## SrMgAl₄ (#191), +1% axial strain in the [11-20] direction
rVV10 results
remark: doubtful: the k-mesh, or the interpolation on it, may be too coarse
volume: 22.6 Å³/atom

## VZr₂CN₂ (#44)
PET-OMAD-S (machine-learned potential) results
bulk modulus: 238 GPa

## YCuMnGe₂ (#119), -1.5% axial strain in the [110] direction
GGA-PBEsol results
net magnetic moment: 0.61 μB/atom

## LaRu₂B₂ (#70)
SevenNet-l3i5 (machine-learned potential) results
remark: without LO-TO splitting
highest zone-center phonon frequency: 745 cm-1

## InGaAl2Sb2As2 (Cm), +1.2% uniaxial strain along [010]
HSE06 results
volume: 27.4 Å³/atom

## Hf₂GeN (#194), biaxially strained by +1.2% in the (0001) plane
SevenNet-l3i5 (machine-learned potential) results
remark: without LO-TO splitting
highest zone-center phonon frequency: 408 cm-1

## RbF₂ (#139), +1% axial strain in the [100] direction
SevenNet-l3i5 (machine-learned potential) results
lowest optical phonon at the zone centre (negative if imaginary): 114.1 cm⁻¹

## CaLaZn₃In (#156)
r²SCAN results
bulk modulus: 50 GPa

## face-centered cubic gold, +1.5% axial strain in the [111] direction
MS0 results
density of states within about 0.2 eV of the Fermi level: 0.281 states/eV per atom
mean Fermi velocity: 13.52 10⁵ m/s
Drude plasma energy (mean over directions): 9.045 eV
Drude plasma energy (in the basal plane): 9.093 eV
Drude plasma energy (along c): 8.947 eV
resistivity times mean free path, ρλ (mean over directions): 8.275 10⁻¹⁶ Ω m²
measured: unstrained Au (Fm-3m): plasma energy = 8.6 eV (Drude model), plasma energy = 9 eV (Drude, interband term separate), plasma energy = 9.01 eV (unscreened Drude value)

## NbAu₆Ga (#123)
WC results
remark: doubtful: it includes the strain energy of another functional's geometry
formation energy: 0.03 eV/atom

## ZrCo2P2 (I4/mmm)
r²SCAN results
lowest optical phonon at the zone centre (negative if imaginary): 149.0 cm⁻¹

## Mg2BC2 (I4/mmm)
MS1 results
remark: doubtful: the cell and its end members may not have kept one structure
energy of mixing from Mg2C3 and Mg2B3 in the C2/m structure: -160.2 meV/atom

## Co3NiGa4Ge4 (I-42m)
GGA-PBEsol results
remark: not the ground state
net magnetic moment: 0.11 μB/atom

## Hf2ZrTaSi2 (Fmm2)
r²SCAN results
volume: 18.0 Å³/atom

## Au₂In₂BiSb (#160)
GGA-PBEsol results
bulk modulus: 74 GPa

## ZnN6 (P21/c), -0.75% uniaxial strain along [010]
rVV10 results
volume: 13.8 Å³/atom

## Mg₈Cu₂AlZn (#89)
r2SCAN+D3(BJ) results
volume: 18.4 Å³/atom

## TlHCl₂ (#166)
WC results
computed smallest direct gap: 4.203 eV

## FeCo2Pb (Fm-3m), on the lattice of FeCo2Ge
PET-OMat-S (machine-learned potential) results
lowest optical phonon at the zone centre (negative if imaginary): 222.5 cm⁻¹

## CsYSnCl6 (P312), -0.75% biaxial strain in the (0001) plane
mBEEF results
volume: 37.6 Å³/atom

## post-perovskite magnesium metagermanate (#63)
r2SCAN+D3(BJ)-ATM results
remark: without LO-TO splitting
highest zone-center phonon frequency: 760 cm-1
measured: MgGeO3 (R-3): highest zone-centre phonon = 719 cm⁻¹ (powder, 293 K, Raman spectroscopy)

## Co2HfSi2 (I4/mmm), +2.4% shear strain between [100] and [001]
HISS results
computed band gap: 0.00 eV

## NiZrO₃ (#148), biaxially strained by +0.5% in the (10-10) plane
HSE06 results
remark: doubtful: the k-points may have missed a band edge, or a crossing of bands
computed band gap: 4.77 eV

## Cs₂NaInBr₄ (#10)
r2SCANh results
computed smallest direct gap: 3.813 eV

## VIr₂Rh (#123)
PET-OMAD-S (machine-learned potential) results
formation energy: -0.46 eV/atom

## HgTlAlSeTe₃ (#1)
HSE06 results
computed band gap: 1.16 eV

## Cu₂ZnSiSSe₃ (#8), biaxially strained by +1.6% in the (001) plane
GGA-PBEsol results
energy relative to the unstrained cell: 2.717 meV/atom
mean in-plane stress, positive in tension: 1.353 GPa

## Ge₄AsP₃ (#107)
GGA-PBEsol results
density of states within about 0.4 eV of the Fermi level: 0.238 states/eV per atom
shear modulus (Hill average): 58.15 GPa
Young's modulus (Hill average): 141.8 GPa
elastic constant C11: 243.1 GPa
elastic constant C12: 27.17 GPa
elastic constant C13: 22.59 GPa

## LaIrZn (#187), +1.6% axial strain in the [1-100] direction
HSEsol results
computed band gap: 0.00 eV

## barium metatantalate (#162), biaxially strained by +1.5% in the (11-20) plane
r²SCAN results
lattice constant a: 5.395 Å
lattice constant c: 5.767 Å
density: 6.895 g/cm³
mean distance to the nearest neighbour: 2.071 Å
shortest distance from Ta to its first shell of neighbours: 1.982 Å
longest distance from Ta to its first shell of neighbours: 1.995 Å
measured: unstrained BaTa2O6 (hexagonal, P6/mmm): density = 7.65 g/cm³ (experimental density)

## ZrTaN₂ (#164)
GGA-PBEsol results
remark: without LO-TO splitting
highest zone-center phonon frequency: 512 cm-1

## YVN₂ (#166)
r2SCAN+SOC results
density of states within about 0.2 eV of the Fermi level: 0.505 states/eV per atom
mean Fermi velocity: 2.832 10⁵ m/s